Simulation summary

Bi₅SbSeTe₈, two-dimensional structure / DFT-PBEsol / ionisation energy: 5.30 eV
zinc-blende SnC in F-43m, (110) surface, 5.3 Å film, hydrogen-capped / HSE06+D3(BJ) / calculated E_gap: 3.13 eV
CdZn₃S₄, (112̄0)-oriented film, approximately 8 Å thick, indexed in the ordered unit cell, with Se on the outermost S sites / DFT-PBE / CBM depth below vacuum: 3.88 eV
Mo2AsP in Pmn21 / DFT-PBEsol (remark: without LO-TO splitting) / highest Γ-point phonon frequency: 398 cm-1
TlVO3 in Pbcm / DFT-PBEsol / a-axis lattice constant: 5.168 Å / b lattice parameter: 10.96 Å / c-axis length: 5.761 Å; vs lab value: a = 5.16, b = 11.22, c = 5.73 Å (X-ray diffraction, on the paper's own axes)
NiTeSe in P3m1, (11-20) surface, 7.4 Å film / DFT (LDA) (remark: doubtful: it includes the strain energy of another functional's geometry) / E_surf: 1.00 J m⁻²
Ge₉Si₅ in Cm, In dopant on a Si site (site 2 of 5), site fraction 1/15 / PET-OMAD-S (machine-learned potential) / energy of substitution: 0.62 eV
Ir2Pd2GeSi in P3m1, (11-20) surface, 4.1 Å film / DFT-PBE / mean nearest-neighbor separation: 2.421 Å / distance between the top and bottom atomic planes of the slab: 2.252 Å / closest atom–atom distance: 2.367 Å
TaRu₃ in Pm3̄m, neutral vacancy on the Ru sublattice, 32-atom host supercell / DFT-PBE / electronic density of states near the Fermi level (within about 0.4 eV): 1.073 states/eV per atom
(112̄0) HfZrN₂ surface in P6̄m2, 9.5 Å slab / DFT-PBEsol / electronic density of states near the Fermi level (within about 0.2 eV): 0.507 states/eV per atom
A15 V3Si in Pm-3n, neutral V vacancy, 32-atom cell, Si-rich / DFT-r2SCAN / formation energy: 1.61 eV
MnSb₂F₁₂ in P1̄, two-dimensional structure, layer number N = 1 / r2SCAN+rVV10 / magnetization M: 0.33 μB/atom
CrZn2Te3 in Imm2, (010) surface, 19.8 Å film / revPBE / electronic density of states near the Fermi level (within about 0.2 eV): 0.446 states/eV per atom / degree of spin polarisation around E_F: 100 % / largest single-site spin moment (m_max): 3.395 μ_B
Hf6NbVN8 in P2/m / DFT-PBEsol / calculated density: 12.64 g/cm3 / mean nearest-neighbor separation: 2.201 Å / a-axis lattice constant: 5.448 Å / b lattice parameter: 3.144 Å / c-axis length: 10.34 Å / ∠(a, c) of the conventional cell: 100.2 deg
TiN, O dopant on a N site, site fraction 1/16 / DFT-PBEsol / a-axis lattice constant: 4.209 Å / doped-site bond distance d_avg, averaged over the 6 nearest neighbours: 2.200 Å / volume change per atom: 0.347 %
InGaAlP₃ in Imm2 / DFT-PBE / cell volume per atom: 22.6 A^3/atom
Zr₂BC₂ in Fmmm / LAK / electronic density of states near the Fermi level (within about 0.4 eV): 0.307 states/eV per atom
CoCuAl₂ in P4/mmm / MACE-MPA-0 (machine-learned potential) / cell volume per atom: 12.3 A^3/atom
Cs₂NaAlCl₆ in Fm3̄m, Li dopant on a Na site, site fraction 1/4 / DFT (LDA) / calculated largest gap near E_F: 3.895 eV / calculated E_LUMO − E_HOMO: 3.895 eV
(001) rocksalt InN surface, 4.7 Å slab / DFT-PBE / mean nearest-neighbor separation: 2.317 Å / distance between the top and bottom atomic planes of the slab: 2.337 Å / closest atom–atom distance: 2.317 Å
BiInS3 in P21/m / HSE06@PBE / calculated E_gap: 1.90 eV; vs lab value: BiInS3 (Pnma): band gap 1.3 eV (film, 500 nm, optical absorption)
(010) CdZnSb₃I surface in Cc, 15.0 Å slab / DFT (LDA) / calculated minimum direct band gap: 0.385 eV
TiW in Cmmm, (100) surface, 6.3 Å film / DFT-PBEsol / electronic density of states near the Fermi level (within about 0.2 eV): 1.702 states/eV per atom
(112̄0) CuPt-ordered GaAlAs₂ surface in R3m, 6.1 Å slab / MACE-MPA-0 (machine-learned potential) / E_surf: 0.62 J m⁻²
PbMg₅TeSSe₄ in Cm / DFT-r2SCAN / heat of formation: -1.21 eV/atom
FeIn₂S₄ in I4₁/amd, Se dopant on a S site, site fraction 1/16 / DFT-PBEsol / a-axis lattice constant: 7.447 Å / c-axis length: 10.54 Å / mean dopant–nearest-neighbour distance: 2.386 Å / volume change per atom: 0.959 %
delta′-Ti2N in I41/amd, neutral Ti interstitial, 30-atom cell / DFT-PBEsol / electronic density of states near the Fermi level (within about 0.4 eV): 0.555 states/eV per atom
nickeline (NiAs), (112̄0) face, 5.4 Å slab / DFT-PBEsol / electronic density of states near the Fermi level (within about 0.4 eV): 0.639 states/eV per atom
ZrPI, two-dimensional structure / r2SCAN+rVV10 (remark: doubtful) / CBM depth below vacuum: 4.82 eV
YCI in C2/m, two-dimensional structure, thickness of 2 layers / DFT (LDA) / WF: 4.65 eV
(100) WGe₂ surface in I4/mmm, 6.7 Å slab / r2SCAN+rVV10 (remark: doubtful: it includes the strain energy of another functional's geometry) / E_surf: 2.40 J m⁻²
InAl2N3 in Cmc21, neutral Al vacancy (site 1 of 2), 24-atom cell / DFT-r2SCAN / total spin moment m_s of the cell: 3 μ_B / largest single-site spin moment (m_max): 0.536 μ_B